formula, space group, case, functional, remark, result, experimental value
rhombohedral In2PAs, R3m, under biaxial strain of +1% in the (0001) plane, r2SCAN, -, wavenumber of the lowest-lying optical phonon at the Brillouin zone centre (negative if imaginary) 39.21 cm⁻¹, -
hexagonal Al3NiTa2, P6_3/mmc, at a pressure of 20 GPa, vdW-DF-cx, -, DOS within ~0.4 eV of EF 0.404 states/eV per atom, -
tetragonal PtNbSi2, P4/nmm, -, LDA (VWN), -, DOS within ~0.2 eV of EF 0.509 states/eV per atom, -
defect chalcopyrite CdAl2Se4, I-4, on the lattice of MgAl2Se4, HSE06, -, calculated lowest direct band-gap energy E_dir 3.139 eV, "unstrained CdAl2Se4 (I-4): band gap 3.08 eV (13 K, optical energy gap)"
BaCdLa2O5, Immm, -, PBEsol, -, wavenumber of the lowest-lying optical phonon at the Brillouin zone centre (negative if imaginary) -165.9 cm⁻¹; ε∞ (isotropic average) 4.842; directionally averaged long-wavelength refractive index 2.200, -
RhCu2In, P4/mmm, -, LDA, -, ΔEf -0.2 eV/atom, -
cubic SnCoMn2, F-43m, +2.4% axial strain in the [111] direction, HSE06, -, DOS within ~0.2 eV of EF 0.388 states/eV per atom; spin polarization P close to the Fermi level -35.33 %; largest single-site spin moment (m_max) 4.049 Bohr magnetons; strain-induced change in total energy 3.930 meV/atom; axial stress under uniaxial loading (tensile positive) 2.838 GPa, -
Cs2RbWF6, Fm-3m, -, PET-MAD-S 1.6 (machine-learned potential), without LO-TO splitting, ω_max(Γ) 522 cm⁻¹, -
tetragonal MgCa4Ba, P4/mmm, -, r2SCAN, -, phonon contribution to the basal-plane electrical resistivity at room temperature 34.41 uOhm cm; c-axis resistivity due to electron-phonon scattering at room temperature 47.45 uOhm cm; total EPC strength λ 0.327; electron mean free path at room temperature 6.610 nm, -
ilmenite-type magnesium metagermanate, -, -, HSE06+BSE, -, index of refraction at 589 nm (excitons included) 1.904, "MgGeO3 (phase not stated): refractive index 1.755 (at 589 nm, middle principal value)"
alpha-CrSr2O4, I4/mmm, -, PBEsol, -, mean atomic volume 13 Å3/atom, CrSr2O4 (Pna21): volume 14.80 Å³/atom (diffraction)
VIr, P4/mmm, on the lattice of VNi, revTPSS, -, DOS within ~0.2 eV of EF 0.894 states/eV per atom; mean carrier speed at the Fermi energy 5.921 10⁵ m/s, -
monoclinic LaSr2NaTe4, P2/m, -, HSE06, without LO-TO splitting, ω_max(Γ) 157 cm⁻¹, -
tetragonal HgZn3Ti4, I4/mmm, -, PBEsol, -, ΔEf -0.2 eV/atom, -
cubic SnPd2Lu, Fm-3m, -, optPBE-vdW, -, wavenumber of the lowest-lying optical phonon at the Brillouin zone centre (negative if imaginary) 75.55 cm⁻¹, -
hexagonal FeMn5, P-62m, shear strain of +3.38% between the [11-20] and [1-100] directions, HSE06, without LO-TO splitting, ω_max(Γ) 287 cm⁻¹, -
tetragonal Cr5Ta3, P4/mmm, -, PBEsol, without LO-TO splitting, ω_max(Γ) 345 cm⁻¹, -
trigonal CdZn2S2Se, P3m1, -, LDA, -, DOS within ~0.2 eV of EF 0.204 states/eV per atom, -
monoclinic InSc7O12, Pm, -, HSE06, doubtful, hole effective mass (harmonic mean over directions) 1.020 m_0, -
hexagonal AlRbSi, P-6m2, -, WC, -, mean atomic volume 30 Å3/atom, -
trigonal VTiN, P3m1, -, SOGGA, -, ΔEf -1.3 eV/atom, -
trigonal WVS3Se, P3m1, using the TaWS3Se cell parameters, r²SCAN+D3(BJ), -, mean nearest-neighbour (NN) spacing 2.418 angstrom; mean V-site bond distance (CN = 6) 2.429 angstrom, -
orthorhombic HfW3Se4Te4, Pmm2, -, rVV10, -, compression modulus 42 GPa, -
trigonal Rb3ClBr2, P-3m1, -, PBEsol, without LO-TO splitting, ω_max(Γ) 134 cm⁻¹, -